Calculated properties

CaMg₂Sb₂, (0001) slab, about 8 Å thick, with cadmium in place of the outermost magnesium by DFT-PBE → valence band maximum below the vacuum level 4.08 eV
ordered Sc₀.₅In₀.₅N, (100) slab, ≈10-Å-thick layer, film plane {110} in the underlying cubic frame, outermost Sc exchanged for Y by DFT-PBEsol → valence band maximum below the vacuum level 3.51 eV
ordered Hf₀.₄Zr₀.₆S₂, 2D sheet by DFT-r2SCAN → valence band maximum below the vacuum level 6.78 eV
HfZrSnSe₆ (space group Cm, No. 8), 2D sheet, 1L by DFT (LDA) → valence band maximum below the vacuum level 6.03 eV
Al₃PAsSb (space group Imm2, No. 44), (010) face, film thickness 4.1 Å by PBE+D3(BJ) → valence band maximum below the vacuum level 5.15 eV
ordered AlSe₀.₅S₀.₅ (space group R3m, No. 160), 2D sheet, 2-layer by HSE06+D3(BJ) (remark: doubtful) → valence band maximum below the vacuum level 6.31 eV
sphalerite (ZnS), (110) face, film thickness 3.8 Å by HSE06@PBE → valence band maximum below the vacuum level 7.00 eV; vs measured: ionisation energy = 7.5 eV ((110) face, photoemission)
half-Heusler LiInSn (space group F4̄3m, No. 216), (110) face, film thickness 4.7 Å by DFT-PBE → valence band maximum below the vacuum level 3.50 eV
Cd₃SeTe₂ (space group Imm2, No. 44), (100) face, film thickness 6.8 Å by WC → valence band maximum below the vacuum level 5.39 eV
antifluorite Li2S (space group Fm-3m), (111) surface, 16.4 Å film by HSE06@PBE → valence band maximum below the vacuum level 5.29 eV
RbKCu₂O₄ (space group Amm2, No. 38), (010) face, film thickness 7.0 Å by PW91 → valence band maximum below the vacuum level 3.62 eV
Al₆As₄SbP (space group Cm, No. 8), (010) face, film thickness 18.4 Å by DFT-r2SCAN → valence band maximum below the vacuum level 5.45 eV
BiSb3Se2Te4 (space group Cm), sheet, 1 layer by r2SCAN+D4 → valence band maximum below the vacuum level 5.11 eV
Ga₅AlN₆ (space group P31m, No. 157), (101̄0) face, film thickness 9.5 Å by DFT-PBEsol → valence band maximum below the vacuum level 5.98 eV
InGaAsBi (space group R3m), (11-20) surface, 13.2 Å film by PBE0 → valence band maximum below the vacuum level 4.95 eV
Al₃PAs₂ (space group I4̄m2, No. 119), (100) face, film thickness 7.9 Å by DFT-r2SCAN → valence band maximum below the vacuum level 5.74 eV